Computed values

Sc3CrO6 (space group R-3) by vdW-DF3-opt2 → spin magnetic moment of Cr 2.37 μB
Cr2GaC (space group P63/mmc) by PBE0 → spin magnetic moment of Cr 2.23 μB
Cl2Cr (space group Pnnm, orthorhombic) by B3LYP → spin magnetic moment of Cr 3.44 μB; vs measured: ordered moment 3.68 μB (for Cr, 4.2 K)
orthorhombic BCr by vdW-DF3-opt2 → spin magnetic moment of Cr 0.00 μB
C2Cr3 (space group Pnma, orthorhombic) by BLYP → spin magnetic moment of Cr 0.00 μB, spin magnetic moment of C 0.00 μB
TlCr5Se8 (space group C2/m) by SCAN → spin magnetic moment of Cr 2.80 μB
CrF3 (space group R-3c, rhombohedral) by r2SCAN+D4 → spin magnetic moment of Cr 2.37 μB; vs measured: ordered moment 3 μB (rhombohedral VF3 type, for Cr, neutron diffraction)
Cr3Si (space group Pm-3n) by r2SCAN0 → spin magnetic moment of Cr 3.44 μB
B20 CrSi by LAK → spin magnetic moment of Cr 2.14 μB
ClCrO (space group Pmmn, orthorhombic) by LDA → spin magnetic moment of Cr 2.23 μB
α-Cr2O3 by MS2 → spin magnetic moment of Cr 2.31 μB; vs measured: ordered moment 2.48 μB (for Cr, by spherical neutron polarimetry)
CCr2Ge MAX phase by vdW-DF2 → spin magnetic moment of Cr 1.00 μB
monoclinic Cl3Cr by PBE+U → spin magnetic moment of Cr 2.82 μB; vs measured: Cl3Cr (hexagonal): ordered moment 2.7 μB (for Cr, neutron diffraction)
tetragonal Cr5Si3 by BLYP → spin magnetic moment of Cr 0.00 μB, spin magnetic moment of Si 0.00 μB
clinopyroxene CrGe2LiO6 (space group P21/c, monoclinic) by PBE+U → spin magnetic moment of Cr 2.42 μB; vs measured: ordered moment 2.33 μB (monoclinic pyroxene, low-temperature, powder, for Cr, neutron diffraction)
spinel Cr2O4Zn by revPBE → spin magnetic moment of Cr 2.38 μB
magnesiochromite (Cr2MgO4) by r2SCAN+rVV10 → spin magnetic moment of Cr 2.40 μB; vs measured: ordered moment 2.63 μB (for Cr, 4.2 K)
Cr23C6 (space group Fm-3m) by vdW-DF-cx → spin magnetic moment of Cr 0.00 μB
A15 Cr3Ga (space group Pm-3n, cubic) by HSE06+D3 → spin magnetic moment of Cr 3.35 μB
spinel CdCr2Se4 (space group Fd-3m) by vdW-DF2 → spin magnetic moment of Cr 2.92 μB
marcasite CrSb2 by LDA → spin magnetic moment of Cr 2.19 μB; vs measured: ordered moment 1.9 μB (orthorhombic marcasite, for Cr, neutron diffraction)
HgCr2S4 (space group Fd-3m) by r2SCAN+rVV10 → spin magnetic moment of Cr 2.78 μB; vs measured: ordered moment 2.71 μB (for Cr, 4.2 K)
CrF2 (space group P21/c, monoclinic) by vdW-DF-cx → spin magnetic moment of Cr 3.05 μB; vs measured: ordered moment 3.96 μB (for Cr, 4.2 K)
ureyite (CrNaO6Si2) by SCAN → spin magnetic moment of Cr 2.38 μB; vs measured: ordered moment 2.3 μB (for Cr)